## MgInAlO4 (space group R3m)
PBEsol results
unit-cell parameter a: 3.285 Å
c: 25.17 Å
density: 4.873 g/cm^3
average nearest-neighbor distance: 1.944 Å
minimum atomic pair distance r_min: 1.858 Å

## tetragonal Li2AgSn2 (space group I41/amd, no. 141), (001) surface, 19.8 Å film
PBEsol results
calculated band-gap energy: 0.0 eV

## monoclinic Cs3La3Si2I4 (space group Cc, no. 9), Ba substituting for La (Ba_La) (site 1 of 3), 1 in 6
PBE results
substitution energy: -0.1 eV

## tetragonal SrMgScCd (space group P4mm, no. 99), (110) surface, 10.4 Å film
LDA results
DOS within ~0.2 eV of EF: 0.940 states/eV per atom

## MnPdGe (space group P-62m)
PBEsol results
formation energy per atom: -0.3 eV/atom

## ZnIn2S4 (space group P63mc)
r2SCAN+D3(BJ) results
unit-cell parameter a: 3.873 Å
c: 24.44 Å
density: 4.426 g/cm^3
average nearest-neighbor distance: 2.436 Å
mean layer spacing: 12.22 Å
measured: a = 3.85, c = 24.68 Å (polytype IIb, 300 K); ZnIn2S4 ((III)a layered polytype, R3m): density = 4.38 g/cm³

## orthorhombic TiWO5 (space group Pmn21, no. 31), (100) surface, 5.7 Å film
vdW-DF-C09 results
calculated band-gap energy: 1.8 eV

## monoclinic MgZnO2 (space group Cm, no. 8), (010) surface, 5.0 Å film
LDA results
CBM depth below vacuum: 4.0 eV

## orthorhombic Ga2AlAs3 (space group Imm2, no. 44), (010) surface, 18.1 Å film
r2SCAN results
ionization energy: 5.4 eV

## orthorhombic SrTe2O6 (space group Cmcm, no. 63)
PBEsol results
mean high-frequency relative permittivity: 4.642
polarization-averaged long-wavelength refractive index: 2.154

## tetragonal Ti2AgIn (space group P4mm, no. 99), (110) surface, 9.3 Å film
LDA results
WF: 4.4 eV

## triclinic In2Sb2STe5 (space group P1, no. 1)
PET-OMat-S+D3(BJ) (machine-learned potential) results
V/N: 30 A^3/atom

## δ-GaSe (space group P63mc), sheet, 1 layer
PBE0@PBE results
calculated band-gap energy: 3.5 eV
measured: GaSe (P63mc): band gap = 2.3 eV (film, 3 layers, 77 K, scanning tunnelling spectroscopy)

## ilmenite-type MgGeO3 (space group R-3, no. 148), (0001) surface, 13.8 Å film
r2SCAN results
ionization energy: 6.1 eV

## Na6SbBi (space group P-6m2), (11-20) surface, 10.9 Å film
PBE results
CBM depth below vacuum: 3.1 eV

## tetragonal NiAg3In8 (space group P422, no. 89)
LDA results
remark: doubtful: it includes the strain energy of another functional's geometry
formation energy per atom: 0.0 eV/atom